According to r2SCAN+rVV10, Ca$_{8}$As$_{5}$Br in I-4 has a volume of 25.4 Å³/atom.
At the r2SCAN level, Sc$_{4}$Ir$_{7}$Si$_{6}$ in Im-3m shows a volume of 15.2 Å³/atom.
At the r2SCAN level, delafossite YCuO$_{2}$ in R-3m shows a volume of 15.3 Å³/atom.
At the HSE06 level, ZnFeCrO$_{4}$ spinel in Imma shows a volume of 10.5 Å³/atom.
At the r2SCAN level, NiIrO$_{4}$ in P2/c shows a volume of 9.9 Å³/atom.
At the rev-vdW-DF2 level, KCl5 in P-1 shows a volume of 27.6 Å³/atom.
At the r2SCAN+rVV10 level, Cs$_{2}$NaSb in Fm-3m shows a volume of 45.6 Å³/atom.
At the HSE06 level, BaDy$_{2}$NiO$_{5}$ in Immm shows a volume of 13.6 Å³/atom. When it is measured, the volume is 13.75 Å³/atom (diffraction).
According to r2SCAN, HfZrSb in I4/mmm has a volume of 22.3 Å³/atom.
At the r2SCAN+rVV10 level, Pt$_{3}$Pb$_{2}$Se$_{2}$ in R-3m shows a volume of 22.0 Å³/atom.
At the r2SCAN level, Al$_{2}$SiTe in P-3m1 shows a volume of 26.7 Å³/atom.
At the r2SCAN level, Sr$_{3}$ZnAs$_{2}$O$_{9}$ in P-3m1 shows a volume of 11.5 Å³/atom.
According to r2SCAN, Hf$_{4}$GaN$_{2}$ in Cmcm has a volume of 14.9 Å³/atom.
At the r2SCAN+rVV10 level, CaGeTe$_{2}$ in Pm shows a volume of 30.5 Å³/atom.
According to r2SCAN, Sc$_{5}$S$_{2}$ in C2/c has a volume of 20.3 Å³/atom.
According to r2SCAN, CuS$_{2}$ in Pa-3 has a volume of 16.1 Å³/atom. In experiments on it, the volume is 16.17 Å³/atom (diffraction).
At the r2SCAN level, ZrBeB in P-6m2 shows a volume of 11.8 Å³/atom.
According to r2SCAN, cubic Laves phase LaOs$_{2}$ has a volume of 19.2 Å³/atom. Experimentally, it has a volume of 19.29 Å³/atom (diffraction).
At the r2SCAN level, Ni$_{8}$Ir in I4/mmm shows a volume of 11.0 Å³/atom.
At the r2SCAN level, Hf$_{2}$AlSi$_{2}$ in Immm shows a volume of 16.6 Å³/atom.
According to r2SCAN, Ca$_{2}$Ta$_{5}$O$_{9}$ in P4/mmm has a volume of 12.6 Å³/atom.
At the r2SCAN level, L21 ScAu$_{2}$In shows a volume of 19.1 Å³/atom. As measured, it has a volume of 18.73 Å³/atom (diffraction).
At the r2SCAN level, CsCl-type CaHg shows a volume of 26.4 Å³/atom.
At the r2SCAN+U level, LiFeGeO$_{4}$ in Imma shows a volume of 10.2 Å³/atom.
According to r2SCAN, YAl$_{7}$N$_{8}$ in Cm has a volume of 11.3 Å³/atom.
At the r2SCAN level, MnSn2 in I4/mcm shows a volume of 21.2 Å³/atom. In the lab, MnSn2 (I4/mcm) shows a volume of 19.94 Å³/atom (157 K, diffraction).
According to r2SCAN+U, Li$_{11}$Mn$_{12}$(BO$_{3}$)$_{12}$ in P1 has a volume of 10.2 Å³/atom.
At the r2SCAN+U level, Rb$_{2}$Ti$_{4}$O$_{9}$ in C2/m shows a volume of 14.0 Å³/atom.
At the r2SCAN level, Nd$_{2}$Cu$_{2}$Hg in Cmmm shows a volume of 22.6 Å³/atom.
At the r2SCAN level, Sc$_{6}$MnSb$_{2}$ in P-62m shows a volume of 22.9 Å³/atom.
According to r2SCAN, orthorhombic Cu$_{3}$Ge has a volume of 12.4 Å³/atom.
According to HSE06, Ca5VO6 in C2/m has a volume of 13.1 Å³/atom.